Compound	Space group	Theory	Result	experiment
AgSn₂Bi₃	Imm2	r2SCAN+rVV10	V/N 36.8 Å³/atom	-
Cu3PSe2S2	Pmn21	r2SCAN+rVV10	magnetization M 0.00 μB per atom	-
Mg₃RuO₅	Pmn2₁	DFT (r2SCAN)	magnetization M 0.00 μB per atom	-
Ni2B	I4/mcm	DFT (r2SCAN)	ΔHf -0.29 eV per atom	formation enthalpy = -63.8 kJ/mol, or -0.22 eV/atom (tetragonal, 298 K)
SrMn₃S₄	P3₁21	DFT (r2SCAN)	calculated density 3.42 g cm⁻³; cohesive energy Ec 4.31 eV per atom	-
ZnTi₂GeS₆	Pm	r2SCAN+rVV10	ΔHf -1.11 eV per atom	-
Na₄WSe₄S	P-1	DFT (r2SCAN)	V/N 28.3 Å³/atom	-
MnAs	P4/nmm	DFT (r2SCAN)	V/N 21.8 Å³/atom	MnAs (Pnma): volume = 16.73 Å³/atom (diffraction)
SrBiCoSbO₆	Pc	r2SCAN+U	maximum local moment m_max 2.61 Bohr magnetons; energy of the lowest non-ferromagnetic order relative to the ferromagnetic state -8 meV per magnetic atom	-
CuCo₂Se₃	P-3m1	DFT (r2SCAN)	magnetization M 0.00 μB per atom	-
Y₂Tc₂O₇	Fd-3m	hybrid DFT (HSE06)	magnetization M 0.00 μB per atom	-
defect chalcopyrite HgGa₂Se₄	-	DD-r2SCANH with spin-orbit coupling	minimum direct energy gap less the fundamental gap with the dielectric-dependent hybrid DD-r²SCANH 0.00 eV	-